DFT results

| formula | symmetry | system | theory | volume [Å³/atom] | expt. |
|---|---|---|---|---|---|
| ScAl₃O₆ | R3 | - | r2SCAN meta-GGA | 9.2 | - |
| MoAlB4 | P-3m1 | - | r2SCAN meta-GGA | 9.1 | - |
| ThSiTe | P4/nmm | - | r2SCAN+D4 | 26.8 | - |
| Pd₃Bi₂Se₂ | C2/m | - | r2SCAN meta-GGA | 22.3 | - |
| ScOI | P4/nmm | - | r2SCAN+D4 | 21.1 | - |
| NaBaSrPt | P3m1 | - | r2SCAN+rVV10 | 42.0 | - |
| Hf₃Mo₂C₄ | P3̄m1 | - | r2SCAN meta-GGA | 12.4 | - |
| KIO₃ | P1 | - | r2SCAN meta-GGA | 17.7 | volume 17.78 Å³/atom (diffraction) |
| Hf8Cu16Si16H | Pmm2 | no spin | r2SCAN meta-GGA | 13.8 | - |
| CdPbSb₂P₁₂ | Pnma | - | r2SCAN meta-GGA | 24.4 | - |
| KLaF4 | P4/mmm | - | r2SCAN meta-GGA | 17.2 | - |
| TlSrBr₃ | Cmcm | - | r2SCAN+rVV10 | 34.6 | - |
| β-GaS | P63/mmc | - | optB86b-vdW | 21.9 | volume 21.57 Å³/atom (diffraction) |
| K₂Na₅O₂Br₂Cl | I4/mmm | - | r2SCAN meta-GGA | 22.1 | - |
| LiYSn | F4̄3m | - | DFT (PBE) | 28.7 | - |
| Zr₅Ga₂Si | I4/mcm | - | r2SCAN meta-GGA | 19.6 | - |